Simulation summary

CaAg$_6$Ge$_2$ (P4/mmm), -2% (001) biaxial strain by HSE12s => theoretical bandgap 0.00 eV
Hg$_2$Be$_2$SeTe$_3$ (P3m1) by r2SCAN-L => theoretical bandgap 0.00 eV
Fe$_3$Sn (P6$_3$/mmc) by r2SCAN => theoretical bandgap 0.00 eV
D0a TaNi$_3$ by HSE06 => theoretical bandgap 0.00 eV
HfZrSnSe$_6$ (P312) by rev-vdW-DF2 => theoretical bandgap 0.00 eV
NiCdF$_6$ (R-3) by MN12-SX => theoretical bandgap 4.36 eV
ZrRhAl (P-62m) by HSE06 => theoretical bandgap 0.00 eV
Ca$_4$Sb$_2$S (I-42d) by HSE06 => theoretical bandgap 1.73 eV
Y$_3$LuS$_4$Te$_2$ (P-1), P-1 configuration, 43% heteroatomic pairs by r2SCAN => theoretical bandgap 2.17 eV
C40 TiSi$_2$, -1% (10-10) biaxial strain by HSE06 => theoretical bandgap 0.00 eV; vs measured: unstrained TiSi2 (Fddd): band gap = 0 eV (a metal, no gap)
alpha-cristobalite GeO$_2$ (P4$_1$2$_1$2), ε_[110] = -1.6%, uniaxial by GW (G0W0 from PBEsol) => theoretical bandgap 6.00 eV; vs measured: unstrained GeO2 (rutile, P42/mnm): optical gap = 5.35 eV (direct-allowed transition)
Be3CdS4 (P-43m), on the lattice of Be3ZnS4 by HSE06 => theoretical bandgap 4.04 eV
molybdenum vanadium rhenium sulfide Mo2VReS8 (Imm2), +1.2% biaxial strain in the (010) plane by r2SCAN+D3(BJ) => theoretical bandgap 0.43 eV
Sr$_4$NbSb$_3$O$_{14}$ (Cm), under biaxial strain of +2% in the (001) plane, other dimensions fixed by PBEsol => theoretical bandgap 0.56 eV
TiHf2VO8 (C222), -1% biaxial strain in the (100) plane by OFR2 => theoretical bandgap 0.00 eV
Ba$_2$OTe (P4/nmm), -2% (001) biaxial strain by PBEsol => theoretical bandgap 1.62 eV; vs measured: unstrained Ba2OTe (P4/nmm): optical gap = 3.0 eV (approximate value)